Computed values

Compound; Space group; Case; expt.; Theory; Remark; Result
ZrTiSi2; Amm2; -; -; LDA; -; "density of states within about 0.4 eV of the Fermi level 0.394 states/eV per atom; energy of mixing from ZrSi and TiSi in the Cmcm structure 44.32 meV/atom"
TiYSi; P4/nmm; -; -; vdW-DF3-opt1; -; density of states within about 0.4 eV of the Fermi level 1.100 states/eV per atom
Zr2MoN; C2/m; -; -; LDA; -; density of states within about 0.4 eV of the Fermi level 0.725 states/eV per atom
NiIn2AgSb2; F222; -; -; PBEsol; doubtful: it relaxed to a cell whose proportions differ from the given one's by over 8%; "density of states within about 0.4 eV of the Fermi level 0.461 states/eV per atom; highest zone-centre vibration of the computed cell 171.3 cm⁻¹"
Cu2Ti; P6/mmm; -; -; MS1; -; density of states within about 0.4 eV of the Fermi level 0.668 states/eV per atom
V2TiZrS8; C2/m; -; -; r2SCAN; -; "density of states within about 0.4 eV of the Fermi level 0.398 states/eV per atom; spin polarisation near the Fermi level 81.31 %; largest spin moment on one atom 1.211 μB"
corundum-type divanadium trioxide; -; -; ordered moment = 1.2 μB (for V); vdW-DF-cx; -; "density of states within about 0.4 eV of the Fermi level 0.794 states/eV per atom; spin polarisation near the Fermi level 48.71 %; largest spin moment on one atom 1.140 μB"
Al4Co6NbTa; I4/mmm; -2.25% biaxial strain in (001), no Poisson relaxation; -; mBEEF; -; density of states within about 0.4 eV of the Fermi level 0.438 states/eV per atom
Hg5MnSe2Te4; P3m1; -; -; r2SCAN+rVV10; not the ground state; "density of states within about 0.4 eV of the Fermi level 0.057 states/eV per atom; spin polarisation near the Fermi level 35.46 %; largest spin moment on one atom 4.527 μB"
PtIr4; I4/m; -; -; PBEsol; -; density of states within about 0.4 eV of the Fermi level 1.048 states/eV per atom
MoCrV3; Cmcm; -; -; vdW-DF-cx; -; density of states within about 0.4 eV of the Fermi level 1.145 states/eV per atom
ZrSc2Pt3Pd3In3; Imm2; -; -; MS0; -; density of states within about 0.4 eV of the Fermi level 0.467 states/eV per atom
pyrochlore V2Lu2O7; Fd-3m; -; ordered moment = 0.97 μB (powder, for V, 5 K, SQUID saturation moment per V); r2SCAN+D3(BJ); -; "density of states within about 0.4 eV of the Fermi level 0.222 states/eV per atom; spin polarisation near the Fermi level 99.98 %; largest spin moment on one atom 0.886 μB"
Ru4Ti4C3N; I4mm; -; -; r2SCAN; -; density of states within about 0.4 eV of the Fermi level 0.517 states/eV per atom
Au3La4Ge; Pmm2; -; -; TM; -; density of states within about 0.4 eV of the Fermi level 0.931 states/eV per atom
Al4Ru2Ti3Sc3; I4/mmm; -; -; r2SCAN; -; density of states within about 0.4 eV of the Fermi level 0.729 states/eV per atom
Zr2MgN; C2/m; -; -; PBEsol; -; density of states within about 0.4 eV of the Fermi level 0.599 states/eV per atom
A15 IrNb3; -; -; -; r2SCAN; -; "density of states within about 0.4 eV of the Fermi level 0.678 states/eV per atom; shear modulus (Hill average) 111.6 GPa; Young's modulus (Hill average) 289.1 GPa; elastic constant C11 451.3 GPa; elastic constant C12 127.7 GPa; elastic constant C44 86.65 GPa"
TaZrSi; I4/mmm; -; -; PBEsol; doubtful: it relaxed to a cell whose proportions differ from the given one's by over 8%; density of states within about 0.4 eV of the Fermi level 0.507 states/eV per atom
AlGa7N5As3; P3m1; -3% (0001) biaxial strain; -; PBEsol; -; "density of states within about 0.4 eV of the Fermi level 0.113 states/eV per atom; energy relative to the unstrained cell 21.33 meV/atom; mean in-plane stress, positive in tension -7.952 GPa"
Mo4Ta2C3N3; P3m1; -; -; r2SCAN+SOC; -; density of states within about 0.4 eV of the Fermi level 0.367 states/eV per atom
Rh3SmC; Pm-3m; -; -; PBEsol+U; -; "density of states within about 0.4 eV of the Fermi level 1.155 states/eV per atom; spin polarisation near the Fermi level 69.25 %; largest spin moment on one atom 5.359 μB"
Ni2Nb; Cmcm; -; -; r2SCAN; -; density of states within about 0.4 eV of the Fermi level 0.585 states/eV per atom
Ni4Al; I4/m; -; -; r2SCAN; -; density of states within about 0.4 eV of the Fermi level 1.280 states/eV per atom